Simulation summary

Formula  Symmetry  Case  Theory  Remark  Result  measured
RuCu  P-6m2  -  r²SCAN  without LO-TO splitting  highest zone-center phonon frequency 256 cm-1  -
W3Nb  Pm-3m  -  PET-OMat-S (machine-learned potential)  doubtful: the cell is unstable against strain in DFT  elastic constant C11 34.43 GPa; elastic constant C12 349.9 GPa; elastic constant C44 -78.75 GPa  -
Li₈SeO₃  Pm3̄m  -  GGA-PBEsol  doubtful: the cell and its end members may not have kept one structure  energy of mixing from Li2O and Li2Se in the Fm-3m structure 170.2 meV/atom  -
InGa3As4  I-42m  -  r²SCAN  -  mean electron effective mass 0.04 m_e  -
Cs₂GeH₆  Fm3̄m  -  HSE06@PBE  -  calculated smallest direct gap 2.922 eV  -
Li₃In₂  R3̄m  -  GGA-PBEsol  -  resistivity times mean free path, ρλ (along c) 21.20 10⁻¹⁶ Ω m²  -
Hf₂CO  R3m  in the unit cell of Hf₂CN  r2SCAN+D3(BJ)-ATM  doubtful  mean Fermi velocity 3.467 10⁵ m/s  -
InAl₂P₂As  P3m1  in the unit cell of InGa₂P₂As  revPBE+D3(BJ)  -  calculated band gap 1.43 eV  -
NbV  Pm-3m  -  AM05  doubtful: it includes the strain energy of another functional's geometry  energy of mixing from V and Nb in the Im-3m structure 59.54 meV/atom  -
NaSbF6  Fm-3m  at 3 GPa  LDA  doubtful  hole mass (harmonic mean over directions) 3.614 m_e  -
Al₃PN₂  I4̄m2  -  GGA-PBEsol  -  volume 13.2 Å³/atom  -
W2CSi  Pmm2  -  LDA  -  calculated band gap 0.00 eV  -
alpha-Zr  -  -  r²SCAN  -  volume 23.5 Å³/atom  volume = 23.28 Å³/atom (diffraction)
Be2SeS  P-4m2  3 + 3 superlattice  PET-OMAD-S (machine-learned potential)  -  mean lattice thermal conductivity at 300 K 62.00 W/(m K); lattice thermal conductivity across the c axis at 300 K 74.88 W/(m K); lattice thermal conductivity along the c axis at 300 K 36.23 W/(m K); mean lattice thermal conductivity at 300 K with a single isotope of each element 88.02 W/(m K)  -
chalcopyrite CdSnAs₂  -  -  GGA-PBEsol  -  density 5.639 g/cm³; mean distance to the nearest neighbour 2.629 Å; lattice constant a 6.111 Å; lattice constant c 12.02 Å; mean distance from the Sn site to its 4 nearest neighbours 2.626 Å  density = 5.72 g/cm³ (chalcopyrite), a = 6.089, c = 11.925 Å (chalcopyrite, 298 K)
hcp Ag  P63/mmc  +1% biaxial strain in the (0001) plane, other dimensions held  r²SCAN  -  resistivity times mean free path, ρλ (in the basal plane) 8.442 10⁻¹⁶ Ω m²; resistivity times mean free path, ρλ (along c) 8.844 10⁻¹⁶ Ω m²; mean in-plane stress, positive in tension 2.183 GPa  -
hcp Y  P63/mmc  -  GGA-PBE  -  density of states within about 0.2 eV of the Fermi level 1.965 states/eV per atom  -
Ti₂RuCu  P4mm  -  GGA-PBEsol  -  formation energy -0.20 eV/atom  -
CsCl-type PdMg  -  -  GGA-PBEsol  -  bulk modulus 106 GPa  -
HgZn₂Te₃  I4̄m2  -  HSE06@PBE  -  calculated smallest direct gap 1.296 eV  -
K₄I₃Br  Pm3̄m  -  GGA-PBEsol  -  volume 41.4 Å³/atom  -
HfSe₂  P2₁/c  -  PET-OMAD-S (machine-learned potential)  without LO-TO splitting  highest zone-center phonon frequency 236 cm-1  -
hexagonal close-packed Mg  -  under an applied pressure of 8 GPa  GGA-PBEsol  -  resistivity from phonons at 300 K (in the basal plane) 2.984 μΩ cm; resistivity from phonons at 300 K (along c) 2.649 μΩ cm; electron-phonon coupling constant λ 0.171; electrons' mean free path at 300 K 35.29 nm  Mg (P63/mmc) at ambient pressure: resistivity = 3.94 μΩ cm (single crystal, along c, 300 K), electron–phonon coupling constant = 0.35 (recommended thermodynamic lambda); Mg (hexagonal, P63/mmc) at ambient pressure: resistivity = 4.5 μΩ cm (single crystal, in the basal plane, 298 K)
Ca₃AsCl₃  Pm3̄m  -  PET-MAD-S 1.6 (machine-learned potential)  -  mean lattice thermal conductivity at 300 K 3.682 W/(m K); mean lattice thermal conductivity at 300 K with a single isotope of each element 3.735 W/(m K)  -